DFT results

r²SCAN gives tetragonal MnFePt₆ [P4/mmm] a density of electronic states g(E) within roughly 0.2 eV on either side of the Fermi level of 0.632 states/eV per atom, a spin polarization near the Fermi level of 6.54 % and a maximum local spin moment of 4.085 Bohr magnetons.

GGA-PBE gives Heusler Ni₂MnIn a volume of 13.9 A^3/atom. When it is measured, the volume is 14.01 Å³/atom (diffraction).